Computed values

* TaNbZnNi in P4mm, #99: rSCAN average DOS within approximately ±0.2 eV of the Fermi level 0.796 states/eV per atom, ⟨vF⟩ 3.477 10⁵ m/s
* alpha-wolfram: MS2 average DOS within approximately ±0.2 eV of the Fermi level 0.447 states/eV per atom, ⟨vF⟩ 8.162 10⁵ m/s, free-carrier plasma energy averaged over all directions 7.598 eV, orientation-averaged ρλ product 8.355 10⁻¹⁶ Ω m²; vs measured: plasma energy 6.4 eV; W (Im-3m): product of resistivity and mean free path 10.1 10⁻¹⁶ Ω m² (film, by Fuchs' model, Fuchs-Sondheimer fit of resistivity against thickness)
* CdIr₂Ge₂ in I4/mmm, #139: LDA average DOS within approximately ±0.2 eV of the Fermi level 0.285 states/eV per atom, stiffness matrix element C11 189.0 GPa, stiffness matrix element C12 195.7 GPa, stiffness matrix element C13 130.2 GPa, stiffness matrix element C33 263.5 GPa, stiffness matrix element C44 -8.21 GPa
* VPd in P4/nmm: MS-PBEl average DOS within approximately ±0.2 eV of the Fermi level 0.915 states/eV per atom
* MgScPt in Cmcm, #63, ε_biax = -4.5% in the (001) plane: LDA average DOS within approximately ±0.2 eV of the Fermi level 0.643 states/eV per atom
* Hf₂V₃Ag in R3̄m, #166: vdW-DF-C09 average DOS within approximately ±0.2 eV of the Fermi level 1.110 states/eV per atom
* TiNiCuAl in F-43m, -0.5% biaxial strain in the (001) plane: HSE12s average DOS within approximately ±0.2 eV of the Fermi level 0.344 states/eV per atom, ⟨vF⟩ 4.502 10⁵ m/s, strain energy 0.295 meV per atom, average of the two in-plane principal stresses (tension taken as positive) -0.809 GPa
* Sr₂LuWO₆ in C2/m, #12, shear strain of +6.75% between the [100] and [010] directions: r2SCAN+D3(BJ) average DOS within approximately ±0.2 eV of the Fermi level 0.360 states/eV per atom, strain energy 10.14 meV per atom, shear stress component 4.108 GPa
* L12 Pt₃In: r2SCAN+rVV10 average DOS within approximately ±0.2 eV of the Fermi level 0.728 states/eV per atom, ⟨vF⟩ 4.136 10⁵ m/s
* BaAg₂Al₃ in P6/mmm, #191: PBEsol average DOS within approximately ±0.2 eV of the Fermi level 0.364 states/eV per atom, Hill-averaged shear modulus GH 39.79 GPa, Young's modulus (Voigt–Reuss–Hill average) 100.6 GPa, stiffness matrix element C11 110.5 GPa, stiffness matrix element C12 45.78 GPa, stiffness matrix element C13 47.55 GPa
* Ta₃Zr₅ in P4/mmm, #123, constrained to the Ta₃Nb₅ lattice: HSE06 (remark: doubtful: the k-mesh, or the interpolation on it, may be too coarse) average DOS within approximately ±0.2 eV of the Fermi level 1.240 states/eV per atom
* ZrPdIn5 in P4/mmm: HSE03 average DOS within approximately ±0.2 eV of the Fermi level 0.329 states/eV per atom
* TiAu₂Ga in P6₃/mmc, #194, constrained to the TiPt₂Ga lattice: PBEsol average DOS within approximately ±0.2 eV of the Fermi level 0.679 states/eV per atom
* TaRh₂Al in Fm3̄m, #225: BLYP average DOS within approximately ±0.2 eV of the Fermi level 1.135 states/eV per atom, ⟨vF⟩ 2.393 10⁵ m/s
* BaCuAs₂ in Cmcm, #63: TM average DOS within approximately ±0.2 eV of the Fermi level 0.328 states/eV per atom
* Ti₃Mo₅ in Cmmm, #65: PBEsol average DOS within approximately ±0.2 eV of the Fermi level 1.236 states/eV per atom, Hill-averaged shear modulus GH 41.59 GPa, Young's modulus (Voigt–Reuss–Hill average) 117.0 GPa, ν_VRH 0.407, polycrystalline longitudinal elastic wave velocity vl 5.582 km s⁻¹, vt (polycrystal) 2.213 km s⁻¹
* VMn₂ in I4/mmm, #139: WC average DOS within approximately ±0.2 eV of the Fermi level 1.155 states/eV per atom, ⟨vF⟩ 3.139 10⁵ m/s
* V₆Mo in R3̄, #148, +3% equibiaxial strain in (0001), other strain components zero: LDA average DOS within approximately ±0.2 eV of the Fermi level 1.570 states/eV per atom
* HfTaSi in Ima2, #46: LDA average DOS within approximately ±0.2 eV of the Fermi level 0.527 states/eV per atom, total-energy difference E − E_P4/nmm 10.30 meV per atom
* VAu in P4/nmm, #129, P = 16 GPa: LDA average DOS within approximately ±0.2 eV of the Fermi level 1.377 states/eV per atom, ⟨vF⟩ 2.040 10⁵ m/s, highest spin magnetic moment among all atomic sites 0.000 μB
* V₂Te in I4/mmm, #139: r²SCAN average DOS within approximately ±0.2 eV of the Fermi level 1.165 states/eV per atom, ⟨vF⟩ 2.970 10⁵ m/s, free-carrier plasma energy averaged over all directions 4.747 eV, ωp (basal plane) 4.914 eV, basal-plane resistivity scaling figure of merit (ρ0λ) 8.558 10⁻¹⁶ Ω m²
* TaRhPtPd in I4̄m2, #119: LDA average DOS within approximately ±0.2 eV of the Fermi level 0.608 states/eV per atom, ⟨vF⟩ 3.786 10⁵ m/s
* PbPtO₄ in Cmmm, #65, constrained to the SnPtO₄ lattice: mBEEF average DOS within approximately ±0.2 eV of the Fermi level 0.115 states/eV per atom
* BaSr₃Zn₂ in P4mm, #99, +2% [001] uniaxial strain, lateral dimensions fixed: r2SCAN+SOC average DOS within approximately ±0.2 eV of the Fermi level 0.825 states/eV per atom, strain energy 1.655 meV per atom, σ (uniaxial, tension positive) 0.641 GPa